Task: estimate the r2SCAN meta-GGA result for orthorhombic Rh5WMo2 (Amm2, orthorhombic).
Answer: mean interatomic distance between tungsten and its 12 nearest neighbouring atoms 2.722 angstrom

Task: estimate the r2SCAN meta-GGA result for monoclinic SnNa2Cl4F2 (C2/m, monoclinic).
Answer: mass per unit volume 2.987 g cm⁻³, mean NN distance 2.257 angstrom, unit cell dimension a 5.832 angstrom, cell length b 11.91 angstrom, lattice constant c 5.641 angstrom and cell angle beta (conventional cell) 102.3 degrees

Q: What does RPA@r²SCAN give for tetragonal PbSrSSe (P4/mmm, tetragonal)?
A: The E_form is -1.5 eV/atom.

Task: estimate the r2SCAN meta-GGA result for orthorhombic Rb6Fr2TeSe3 (Fmm2, orthorhombic).
Answer: average electron effective mass 0.32 m_0

Task: estimate the PET-MAD-S 1.6 (machine-learned potential) result for Ca2BrCl7 (P1).
Answer: Hill shear modulus 8.30 GPa, Young's modulus (Voigt–Reuss–Hill average) 21.44 GPa, maximum zone-centre vibrational frequency of the computational cell 397.5 1/cm, E_mix (ref. CaCl4 and CaBr4, both P-1) 15.75 meV atom⁻¹, VRH Poisson's ratio 0.292 and polycrystalline longitudinal elastic wave velocity v_l 3.359 km s⁻¹

Task: estimate the sX-LDA result for Mg7In (Fm-3m).
Answer: calculated E_gap 0.0 eV

Q: What does HSE06 hybrid DFT give for tetragonal RuIrCaGe2 (I-4m2, tetragonal)?
A: The stiffness matrix element C33 is 186.9 GPa, the stiffness matrix element C44 is 53.81 GPa, the VRH Poisson's ratio is 0.262, the polycrystalline longitudinal elastic wave velocity v_l is 4.971 km s⁻¹, the polycrystalline shear wave velocity is 2.824 km s⁻¹ and the Debye temperature from elastic constants is 357.3 K.

Q: What does r2SCAN meta-GGA give for trigonal Al3Cu2 (P-3m1, trigonal) (+2% uniaxial strain along [11-20], other dimensions held)?
A: The electronic density of states near the Fermi level (within about 0.2 eV) is 0.223 states/eV per atom, the strain-induced change in total energy is 3.810 meV atom⁻¹ and the uniaxial normal stress (compression negative) is 3.991 GPa.

Q: What does r²SCAN+rVV10 give for SnO2 (Pnma)?
A: The average volume per atom is 11 Å³/atom.
As measured, SnO2 (P42/mnm) has a volume of 11.91 Å³/atom (diffraction).

Q: What does DFT-LDA give for cubic RuTe2 (Pa-3, cubic)?
A: The B_0 is 139 GPa.

Task: estimate the r2SCAN meta-GGA result for monoclinic Si2AsN3 (P21, monoclinic).
Answer: mass per unit volume 4.103 g cm⁻³, mean NN distance 1.679 angstrom, unit cell dimension a 4.346 angstrom, cell length b 5.903 angstrom, lattice constant c 5.464 angstrom and cell angle beta (conventional cell) 91.17 degrees

Task: estimate the rev-vdW-DF2 result for L12 MgAg3 (remark: without LO-TO splitting).
Answer: highest optical phonon frequency at Γ 218 1/cm

Q: What does HSE06 hybrid DFT give for tetragonal AlGa2YAs4 (I-42m, tetragonal)?
A: The E_form is -0.6 eV/atom.

Task: estimate the DFT (PBEsol) result for tetragonal Pt4Mo (I4/m, tetragonal) (+1% biaxial strain in the (001) plane).
Answer: minimum optical phonon frequency ω_min at the Γ point (imaginary modes negative) 114.8 1/cm

Task: estimate the optB88-vdW result for orthorhombic TaY3N4 (Cmmm, orthorhombic).
Answer: E_form -1.8 eV/atom

Q: What does DFT (PBEsol) give for monoclinic SnIn2Ag (Cm, monoclinic)?
A: The mean Fermi speed is 9.456 10⁵ m/s, the isotropically averaged Drude plasma energy is 8.497 eV and the orientation-averaged ρλ product is 8.466 10⁻¹⁶ Ω m².

Task: estimate the DFT (PBEsol) result for Zr3SiSe (Cmcm).
Answer: electronic density of states near the Fermi level (within about 0.2 eV) 0.584 states/eV per atom, Hill shear modulus 51.53 GPa, Young's modulus (Voigt–Reuss–Hill average) 136.0 GPa, VRH Poisson's ratio 0.320, polycrystalline longitudinal elastic wave velocity v_l 5.566 km s⁻¹ and polycrystalline shear wave velocity 2.865 km s⁻¹

Q: What does OFR2 give for cubic TaHf3O (Pm-3m, cubic) (+4.5% uniaxial strain along [110])?
A: The average volume per atom is 17 Å³/atom.

Q: What does r2SCAN meta-GGA give for KVTe3 (C2221)?
A: The average volume per atom is 32 Å³/atom.

Task: estimate the r2SCAN meta-GGA result for alpha-quartz SiO2 (P3221) (-1% biaxial strain in the (0001) plane).
Answer: strain-induced change in total energy 0.772 meV atom⁻¹ and avg. in-plane stress (+ = tension) -0.988 GPa

Task: estimate the DFT-LDA result for tetragonal Zr2N (I41/amd, tetragonal) (remark: doubtful: it includes the strain energy of another functional's geometry).
Answer: E_form -1.5 eV/atom

Task: estimate the HSE06 hybrid DFT result for cubic SnPtCuSc (F-43m, cubic) (remark: without LO-TO splitting).
Answer: highest optical phonon frequency at Γ 227 1/cm

Q: What does r2SCAN meta-GGA give for orthorhombic PdAu3 (Fmmm, orthorhombic)?
A: The average volume per atom is 17 Å³/atom.

Task: estimate the MN15 result for Zn2SnGeP4 (I-4) (+2.4% shear strain between [100] and [001]).
Answer: calculated E_gap 3.0 eV

Task: estimate the SG4 result for Cr3Si-type PtMo3.
Answer: average volume per atom 15 Å³/atom
Experiment gives PtMo3 (Pm-3n) a volume of 15.50 Å³/atom (diffraction).

Q: What does LMBJ give for monoclinic Tl2YLaTe3S (Pm, monoclinic)?
A: The calculated E_gap is 1.6 eV.

Task: estimate the HSE06 hybrid DFT result for orthorhombic RbIO3 (Pmn21, orthorhombic).
Answer: calculated E_gap 3.8 eV
When RbIO3 (R3m) is measured, the optical gap is 4.0 eV (at an unstated temperature).

Task: estimate the PET-OMAD-S (machine-learned potential) result for tetragonal AlSc4N5 (I4/m, tetragonal) (remark: without LO-TO splitting).
Answer: highest optical phonon frequency at Γ 603 1/cm

Task: estimate the DFT (PBEsol) result for CdZn2SSe2 (Cm).
Answer: B_0 64 GPa

Q: What does PET-OMat-S (machine-learned potential) give for trigonal Si3GeSn2 (P3m1, trigonal)?
A: The stiffness matrix element C44 is 34.17 GPa, the VRH Poisson's ratio is 0.228, the H_V (empirical estimate) is 5.707 GPa, the polycrystalline longitudinal elastic wave velocity v_l is 5.045 km s⁻¹, the polycrystalline shear wave velocity is 2.996 km s⁻¹ and the Debye temperature from elastic constants is 333.8 K.

Task: estimate the GLLB-SC result for tetragonal CaCl2.
Answer: calculated minimum direct energy gap 9.596 eV
In the lab, CaCl2 (Pnnm) shows a band gap of 10.5 eV (single crystal, XPS and quantum yield).

Task: estimate the SevenNet-l3i5 (machine-learned potential) result for rhombohedral AlFe4VSi2 (R-3m, rhombohedral).
Answer: average volume per atom 11 Å³/atom